DFT results

When rhombohedral MnPSe3 (R-3) (r2SCAN+rVV10 optimized structure) is calculated with CAM-B3LYP, the theoretical Eg is 5.23 eV. When it is measured, the band gap is 2.5 eV.
We ran SCAN on chalcopyrite AlCuS2 (I-42d) and found that its volume is 18.2 Å^3/atom. In experiments on AlCuS2 (I-42d), the volume is 18.57 Å³/atom (diffraction).
We ran DFT-PBEsol on hexagonal Gd5Si3 (P63/mcm) and found that its a is 8.492 angstrom and its c lattice constant is 6.266 angstrom. In the lab, Gd5Si3 (P63/mcm) shows a = 8.513, c = 6.421 Å (diffraction).
When rhombohedral TiF3 (R-3c) is calculated with revPBE, the spin contribution to the Ti magnetic moment is 0.73 Bohr magnetons.
When monoclinic SnBa2CsS4Cl (P21/c) is calculated with r2SCAN+rVV10, the theoretical lowest direct bandgap is 3.15 eV.
When trigonal N6H24Sb4S3O12F12 (P3) is calculated with r2SCAN0, the a is 16.979 angstrom and the c lattice constant is 7.479 angstrom. Measurements on N6H24Sb4S3O12F12 (P3) find a = 16.993, c = 7.514 Å (trigonal, single crystal, 153 K, X-ray diffraction).
We ran LC-ωPBE on tetragonal La2O2Te (I4/mmm) (r2SCAN-optimized structure) and found that its theoretical Eg is 7.27 eV.
We ran DFT-PBEsol on vysotskite (PdS) (P42/m) and found that its volume is 16.9 Å^3/atom. In experiments on PdS (P42/m), the volume is 17.08 Å³/atom (diffraction).
We ran DFT-HSE06 on rock-salt CaSe (Fm-3m) and found that its a is 5.940 angstrom. Experiment gives it a = 5.91 Å (rocksalt).
When orthorhombic CdSb (Pbca) is calculated with BLYP, the theoretical Eg is 0.00 eV. In experiments on it, the band gap is 0.5 eV.
We ran r2SCAN+D3 on YAlO3 (Pnma) and found that its ion-clamped dielectric constant is 3.85. As measured, it has an electronic permittivity of 3.677 (orthorhombic distorted perovskite (Pbnm), single crystal, along a, 300 K, spectroscopic ellipsometry).
When delafossite CrCuO2 is calculated with r2SCAN0, the isotropic shear modulus is 63.5 GPa, the tensile modulus (isotropic) is 171 GPa, the isotropic transverse contraction ratio is 0.346, the elastic tensor component C11 is 273 GPa, the elastic tensor component C12 is 85.4 GPa and the elastic tensor component C13 is 130 GPa. Measurements on it find a C11 of 242 GPa (experimental value quoted from Aktas et al.).
When rhombohedral Tl3AsSe3 (R3m) is calculated with OFR2, the elastic tensor component C33 is 30.4 GPa, the elastic tensor component C44 is 7.5 GPa and the elastic tensor component C66 is 5.8 GPa. Experiment gives it a C33 of 37.2 GPa (acoustic velocity) and a C44 of 8.15 GPa (acoustic velocity).
When tetragonal RhTi (P4/mmm) is calculated with AM05, the a is 2.921 angstrom and the c lattice constant is 3.373 angstrom. Experimentally, it has a = 4.173 Å (CuAu type).
When monoclinic Bi4CsTe6 (C2/m) (r2SCAN+rVV10 optimized structure) is calculated with G0W0@r2SCAN, the theoretical Eg is 0.75 eV. Experiment gives Bi4CsTe6 (C2/m) a band gap of 0.08 eV (approximate).
We ran vdW-DF3-opt2 on TlPbI3 (Cmcm) and found that its a is 4.615 angstrom, its lattice parameter b is 14.885 angstrom and its c lattice constant is 11.831 angstrom. Experimentally, it has a = 4.622, b = 14.871, c = 11.814 Å (295 K, powder X-ray diffraction, on the paper's own axes).
We ran DFT-r2SCAN on hexagonal CuDyGe (P63mc) and found that its a is 4.211 angstrom and its c lattice constant is 7.312 angstrom. When it is measured, a = 4.231, c = 7.179 Å (polycrystal, 300 K, powder XRD).
When In (I4/mmm) is calculated with AM05, the elastic tensor component C33 is 51.3 GPa, the elastic tensor component C44 is 7.3 GPa and the elastic tensor component C66 is 6.6 GPa. In experiments on it, the C33 is 45.15 GPa (bct, single crystal, 300 K), the C44 is 6.6 GPa (tetragonal) and the C66 is 12.1 GPa (tetragonal, single crystal).
We ran PBE+D3 on trigonal TaGa3Ca3Si2O14 (P321) (remark: of the electrons alone, at long wavelengths) and found that its RI is 1.87 and its linear birefringence is 0.0815.
We ran DFT-PBEsol on rhombohedral SbAs (R3m) and found that its a is 4.056 angstrom and its c lattice constant is 10.547 angstrom. Measurements on it find a = 4.066, c = 10.889 Å (single crystal, 295 K, single-crystal X-ray diffraction).
We ran HSEsol on cubic In3Gd (Pm-3m) and found that its formation energy is -0.54 eV per atom.
When Ti2CS (P63/mmc) is calculated with DFT (LDA), the compression modulus is 209 GPa. When it is measured, the bulk modulus is 145 GPa (sound velocities).
When zinc-blende GaN (F-43m) is calculated with revPBE+D3, the a is 4.512 angstrom. Experimentally, GaN (F-43m) has a = 4.53 Å (zincblende).
We ran revPBE on cubic NaClO3 (P213) and found that its ion-clamped dielectric constant is 2.20. In experiments on NaClO3 (P213), the electronic permittivity is 2.26 (square of refractive index, labelled sodium D line).